First-principles data

Formula & Space group & System & Functional & Remark & Result & measured \\
\hline
TiBe$_2$GeO$_6$ & #146 & - & MACE-MPA-0 (machine-learned potential) & - & elastic tensor component C$_{44}$ 5.91 GPa & - \\
Cu$_6$SbAsS$_8$ & #6 & (100) in-plane biaxial strain of +1.2% & PET-OMAD-S (machine-learned potential) & - & strain energy 2.313 meV/atom; average in-plane stress (tensile positive) 1.693 GPa & - \\
InLiO & P4/mmm & +0.5% biaxial strain in the (001) plane & PBEsol & - & lattice parameter along the a axis 2.996 Å; lattice parameter c 4.455 Å; crystal density 5.721 g/cm^3; avg. NN distance r$_{NN}$ 2.155 Å; minimum first-shell coordination distance d$_{min}$ of Li 2.118 Å; longest Li–neighbour distance in the first coordination sphere 2.118 Å & - \\
Ca$_2$KCsSb$_2$ & #47 & - & PET-MAD-S 1.6 (machine-learned potential) & - & wavenumber of the lowest-lying optical phonon at the Brillouin zone centre (negative if imaginary) 22.82 cm⁻¹ & - \\
Nb5P6 & P63/mcm & - & PBEsol & - & mean density of states in a window of roughly ±0.4 eV centred on E$_F$ 0.474 states/eV per atom & - \\
Al$_2$Hf$_5$C$_3$ & #166 & - & PET-OMAD-S (machine-learned potential) & without LO-TO splitting & highest phonon wavenumber at q = 0 (without LO–TO splitting) 606 cm⁻¹ & - \\
Y$_2$GaSc$_2$N$_5$ & #139 & +0.5% [100] uniaxial strain & PET-MAD-S 1.6 (machine-learned potential) & - & atomic volume 12.6 Å³ per atom & - \\
ordered Sn$_{0.75}$Ge$_{0.25}$O & #8 & - & LDA & - & theoretical band gap 1.29 eV & - \\
Cd2SeTe & R3m & - & r2SCAN & - & relative total energy (P3m1 phase taken as zero) -0.44 meV/atom & - \\
magnesite (MgCO$_3$) & - & - & PW91 & - & CBM effective mass 1.31 m_0 & - \\
ZnSn3O4 & P4mm & at 1.5 GPa & r²SCAN+rVV10 & - & orientationally averaged effective hole mass (harmonic average) 0.876 m_0 & - \\
TiMoCN & #6 & - & LAK & - & theoretical band gap 0.00 eV & - \\
MgS & P63mc & at 3 GPa & PBEsol & without LO-TO splitting & highest phonon wavenumber at q = 0 (without LO–TO splitting) 437 cm⁻¹ & MgS (Fm-3m) at ambient pressure: highest zone-centre phonon = 240 cm⁻¹ (infrared spectroscopy) \\
BiCa$_4$As & #107 & pressure: 2 GPa & PET-OMAD-S (machine-learned potential) & - & wavenumber of the lowest-lying optical phonon at the Brillouin zone centre (negative if imaginary) 71.64 cm⁻¹ & - \\
β-AlLi & - & - & PBE & without LO-TO splitting & highest phonon wavenumber at q = 0 (without LO–TO splitting) 361 cm⁻¹ & - \\
Ni$_2$CoFe & #51 & (001) in-plane biaxial strain of +1.6% & PBE & - & mean density of states in a window of roughly ±0.2 eV centred on E$_F$ 0.714 states/eV per atom; spin polarization P close to the Fermi level -54.27 %; maximum local spin moment 2.754 μB & - \\
VNb$_4$C$_5$ & #166 & (11$\bar{2}$0) in-plane biaxial strain of +1% & BLYP & - & theoretical band gap 0.00 eV & - \\
SnCdO$_3$ & #155 & - & MACE-MPA-0 (machine-learned potential) & - & atomic volume 13.4 Å³ per atom & - \\
ZrZnNiO$_4$ & #5 & - & r2SCAN & - & magnetization M 0.14 μ_B/atom & - \\
InSc$_3$YN$_5$ & #63 & - & PBEsol & - & atomic volume 12.2 Å³ per atom & - \\
NaSbO$_2$ & #99 & (110) in-plane biaxial strain of +1% & AM05 & - & theoretical band gap 1.13 eV & - \\
TiZr$_2$HfO$_8$ & #21 & - & PBEsol & doubtful & orientationally averaged effective hole mass (harmonic average) 2.792 m_0 & - \\
4H-SiC & - & - & HSE06@PBE & - & theoretical band gap 3.19 eV & band gap = 3.2 eV (4H, 298 K) \\
GeBi$_2$Sb$_2$Te$_7$ & #156 & (0001) in-plane biaxial strain of +1% & HSE06@PBE & doubtful: the step to a band edge, which was taken from another method's bands, may not hold here & theoretical band gap 0.40 eV & - \\
Ba1 Ca1 O6 Ru2 & No. 121 & - & SCAN & - & magnetization M 0.00 μ_B/atom & - \\
MnBaSb$_2$ & #139 & (100) in-plane biaxial strain of +2.4% & PBEsol & - & theoretical band gap 0.00 eV & - \\
Ti$_2$SrSnO$_6$ & #99 & - & PBE & - & wavenumber of the lowest-lying optical phonon at the Brillouin zone centre (negative if imaginary) -55.32 cm⁻¹; mean clamped-ion dielectric constant 5.841; directionally averaged long-wavelength refractive index 2.417; birefringence (n$_e$ − n$_o$) -0.212 & - \\
NiCuAl2 & P4/mmm & - & PET-OMat-S (machine-learned potential) & - & B$_0$ 137 GPa & - \\
Al$_5$InP$_3$As$_3$ & #8 & - & PBE & - & orientationally averaged effective hole mass (harmonic average) 0.260 m_0 & - \\
Zn$_2$Ga & #139 & - & PBEsol & - & atomic volume 15.3 Å³ per atom & - \\
Zr$_2$CSn MAX phase & - & (0001) in-plane biaxial strain of -0.75% & RPBE & - & theoretical band gap 0.00 eV & - \\
CoMn$_4$Li$_7$O$_{12}$ & #5 & - & PBEsol & not the ground state & minimum first-shell coordination distance d$_{min}$ of Li 1.991 Å & - \\